- LuAuOS [Cmme]: DFT (PBEsol) volume per atom 16.6 Å3/atom
- cubic indium phosphide [#216]: r2SCAN0 volume per atom 25.3 Å3/atom [observed: volume 25.41 Å³/atom (diffraction)]
- Si (silicon) [#12]: DFT (PBEsol) volume per atom 20.8 Å3/atom [observed: Si (Fd-3m): volume 20.02 Å³/atom (298 K, diffraction)]
- Hg4S3Te [Pmn21]: Stillinger-Weber (force field) volume per atom 27.0 Å3/atom
- TaRh3 intermetallic [#194]: r2SCAN meta-GGA volume per atom 14.4 Å3/atom [observed: TaRh3 (Pm-3m): volume 14.38 Å³/atom (diffraction)]
- CuGeF6 [#2], (001) biaxial strain, ε = -0.5%: HSE06 hybrid DFT volume per atom 12.5 Å3/atom
- cesium lead fluoride Cs2PbF6 [#164], under 4.5 GPa: vdW-DF3-opt2 volume per atom 17.3 Å3/atom
- Mg4RhPd2Au intermetallic [#166]: r2SCAN+SOC volume per atom 15.8 Å3/atom
- La4Ag3Zn intermetallic [#123], under 8 GPa: DFT (PBEsol) volume per atom 23.3 Å3/atom
- BaHfS3 (barium hafnium sulfide) [#12]: PET-OMAD-S (machine-learned potential) volume per atom 24.6 Å3/atom
- YAlO3 [Pnma], -1.6% biaxial strain in the (001) plane: PET-MAD-S 1.6 (machine-learned potential) volume per atom 10.0 Å3/atom [observed: unstrained YAlO3 (P63/mmc): volume 12.34 Å³/atom (diffraction)]
- Pd4Ni intermetallic [#139], uniaxially strained by -1% along [110]: MACE-MPA-0 (machine-learned potential) volume per atom 14.6 Å3/atom